Calculated properties

PBEsol predicts that InGaPBi (Cm) has a calculated density of 6.279 g cm⁻³, a mean NN distance of 2.506 Å, a cell parameter a of 14.23 Å, a lattice parameter b of 4.275 Å, a length of lattice vector c of 12.29 Å and a lattice parameter β (conventional cell) of 115.7 °.
PBE predicts that TaWC (P3m1) has an E_f of -0.4 eV/atom.
Measurements on unstrained CdSe (sphalerite, F-43m) find a band gap of 1.7 eV (300 K, direct). GW (G₀W₀@PBE) predicts that zinc-blende CdSe (F-43m) (+2.25% shear strain between [001] and [110]) has a theoretical smallest valence-to-conduction band gap at the same k-point of 1.163 eV.
PBEsol gives In3N2As (Imm2) (+2% biaxial strain in the (001) plane) a near-Fermi-level density of states (DOS, window half-width ≈ 0.2 eV) of 0.078 states/eV per atom, an E_strain of 4.448 meV/atom and an avg. in-plane stress (+ = tension) of 1.938 GPa.
MACE-MPA-0 (machine-learned potential) predicts that WV3O8 (C2/m) (remark: without LO-TO splitting) has a highest-frequency Γ mode without LO–TO splitting of 730 cm-1.
PBE predicts that MgZnO2 (P3m1) (+2% biaxial strain in the (0001) plane) has a static dielectric constant ε0 of 8.
Measurements on PbSnO3 (Fd-3m) find a volume of 15.39 Å³/atom (diffraction). PBEsol gives PbSnO3 (Amm2) an atomic volume of 14 A^3/atom.
PBEsol gives Sr5In4Al (P4/mmm) a calculated density of 4.880 g cm⁻³, a mean NN distance of 3.433 Å, a cell parameter a of 3.981 Å and an average In-site bond length (first coordination sphere) of 3.600 Å.
PBEsol predicts that InAgSe (P4/mmm) (at 15 GPa) has a cell parameter a of 3.500 Å, a length of lattice vector c of 5.290 Å, a calculated density of 7.729 g cm⁻³ and a mean NN distance of 2.532 Å.
MACE-MPA-0 (machine-learned potential) predicts that LaYAl2O6 (R32) (+1.2% uniaxial strain along [0001]) has an E_strain of 1.585 meV/atom and a tension-positive uniaxial stress of 3.881 GPa.
PBE gives BaSrHfTiO6 (Pmmm) a longest Ti bond length in the first coordination shell of 2.054 Å.
When HfO2 (monoclinic, P21/c) is measured, the highest zone-centre phonon is 774 cm⁻¹ (highest Raman-active mode, Raman spectroscopy). PET-OMat-S (machine-learned potential) gives c-HfO2 (remark: without LO-TO splitting) a highest-frequency Γ mode without LO–TO splitting of 569 cm-1.
PBEsol gives a sheet of Hf2VSe6 (+2.4% biaxial strain in its plane) a net magnetic moment μ of 0.1 μ_B/atom.
As measured, PbTe (Fm-3m) has a band gap of 0.3 eV (approximate). GW (G₀W₀@LDA) predicts that B1 PbTe has a theoretical VBM–CBM gap of 1.1 eV.
PET-MAD-S 1.6+D3(BJ) (machine-learned potential) gives Cd2STe (R3m) (+3% uniaxial strain along [1-100]) an E_strain of 3.416 meV/atom and a tension-positive uniaxial stress of 1.241 GPa.
PW91 predicts that PdNi3 (P4/mmm) has an atomic volume of 12 A^3/atom.
r²SCAN predicts that spinel CdCr2S4 (spins ferromagnetic) (remark: doubtful: it includes the strain energy of another functional's geometry) has an E_f of -1.0 eV/atom.
HSE06 gives a sheet of VCrI6 a largest local spin magnetic moment μ_spin of 3.251 μB.
PBEsol gives LiLaSb2O7 (I-4m2) (remark: doubtful: the gap is so narrow that the bands may be inverted) an electron effective mass of 0.22 m0.
PBEsol gives a sheet of W3S4Se2 (remark: doubtful) an EA of 3.4 eV.
r²SCAN predicts that Al2Zr2O7 (C2/m) (at 12 GPa) has an atomic volume of 11 A^3/atom.
PBE gives InAl2Sb3 (Imm2) an atomic volume of 32 A^3/atom.
PW91 predicts that Nb2TaMoP4 (P-6m2) (remark: doubtful: it includes the strain energy of another functional's geometry) has an E_f of -0.9 eV/atom.
PBE+D4 predicts that Zn2SeTe (P-4m2) (remark: without LO-TO splitting) has a highest-frequency Γ mode without LO–TO splitting of 196 cm-1.
rev-vdW-DF2 predicts that Sn3SiGe4 (P-43m) (+1.6% biaxial strain in the (001) plane) has a near-Fermi-level density of states (DOS, window half-width ≈ 0.2 eV) of 0.053 states/eV per atom, an E_strain of 3.642 meV/atom and an avg. in-plane stress (+ = tension) of 1.301 GPa.
Stillinger-Weber (force field) gives Hg5S3Te2 (R3m) an elastic stiffness c44 of 17.04 GPa, a ν (Hill average) of 0.358, a longitudinal wave velocity of the polycrystalline aggregate of 3.068 km s⁻¹, a polycrystalline shear wave velocity of 1.442 km s⁻¹ and a Debye temperature derived from elastic moduli of 158.9 K.
PBEsol gives a sheet of In6Se5S (+1% uniaxial strain along a shortest lattice vector) a theoretical smallest valence-to-conduction band gap at the same k-point of 1.692 eV.
LDA predicts that TaHfSe4 (P2/m) has a near-Fermi-level density of states (DOS, window half-width ≈ 0.2 eV) of 0.371 states/eV per atom.
PET-MAD-S 1.6 (machine-learned potential) gives Rb2SiF6 (Fm-3m) (+0.5% uniaxial strain along [111]) an atomic volume of 17 A^3/atom.
LDA predicts that Cd3MgCu2O6 (P31m) has a net magnetic moment μ of 0.2 μ_B/atom.
As measured, Sr2NiWO6 (tetragonal double perovskite, I4/m) has a density of 6.97 g/cm³ (powder, nanostructure, 292 K, X-ray density, nanocrystalline, 49 nm crystallites, XRD Rietveld refinement). PBE predicts that cubic double perovskite Sr2NiWO6 (at 2 GPa) has a cell parameter a of 7.921 Å, a calculated density of 6.866 g cm⁻³, a mean NN distance of 2.113 Å and a ⟨dNN⟩ (Ni site, 6-fold coordination) of 2.032 Å.
In the lab, K2PtI6 (P4/mnc) shows an optical gap of 1.36 eV (powder). PBE gives K2PtI6 (Fm-3m) a theoretical smallest valence-to-conduction band gap at the same k-point of 0.411 eV.